{"compound": "rhombohedral perovskite lanthanum aluminate(11-20) surface", "method": "DFT-r2SCAN", "surface formation energy [J m-2]": 1.51}
{"compound": "Rh2HfGa", "space_group": "I4/mmm", "method": "DFT-r2SCAN", "density [g/cc]": 12.33, "formation energy ΔEcp relative to the most competing phases [meV atom⁻¹]": -78, "cohesive energy per atom [eV atom⁻¹]": 6.00, "DOS at EF [per eV per atom]": 0.24}
{"compound": "Fe2O3", "space_group": "Pbcn", "system": "(110) surface", "method": "DFT-r2SCAN", "ionization energy [eV]": 7.02, "lab value": "Fe2O3 (hematite (alpha, corundum type), R-3c): ionisation energy 6.6 eV (film, photoelectron spectroscopy)"}
{"compound": "rhombohedral RhIr2Pt4 intermetallic", "space_group": "R-3m, rhombohedral", "method": "DFT-r2SCAN", "net magnetic moment μ [Bohr magnetons per atom]": 0.00}
{"compound": "monoclinic NiSn intermetallic", "space_group": "C2/m, monoclinic", "method": "DFT-r2SCAN", "net magnetic moment μ [Bohr magnetons per atom]": 0.00}
{"compound": "NiGeO3", "space_group": "R-3", "method": "DFT-HSE06", "computed band-gap energy [eV]": 4.85}
{"compound": "tetragonal CuAlSi2P4(1 1 0) surface", "space_group": "I-4, tetragonal", "method": "r2SCAN+rVV10", "surface formation energy [J m-2]": 1.44}
{"compound": "hexagonal actinium manganese silicide Ac3MnSi5", "space_group": "P-62m, hexagonal", "method": "DFT-r2SCAN", "maximum local moment m_max [μB]": 3.30, "spontaneous magnetization [T]": 0.15, "magnitude of the spin polarization at the Fermi level [%]": 13, "energy gain of the FM state over the most stable alternative spin configuration [meV per magnetic atom]": 33}
{"compound": "tetragonal magnesium vanadium oxide Mg2VO3", "space_group": "I4/mmm, tetragonal", "method": "DFT-r2SCAN", "bulk modulus B0 [GPa]": 176}
{"compound": "monoclinic strontium tin fluoride SrSn3F12", "space_group": "C2, monoclinic", "method": "DFT-HSE06", "computed minimum vertical gap between the valence and conduction bands [eV]": 5.45, "computed Eg (with SOC) [eV]": 4.99}
{"compound": "GaC2H6TeI", "space_group": "P1", "method": "r2SCAN+rVV10", "enthalpy of formation [eV atom⁻¹]": -0.28}
{"compound": "tetragonal magnesium gallium telluride Mg29Ga2Te32", "space_group": "P-42m, tetragonal", "method": "r2SCAN+rVV10", "enthalpy of formation [eV atom⁻¹]": -0.95}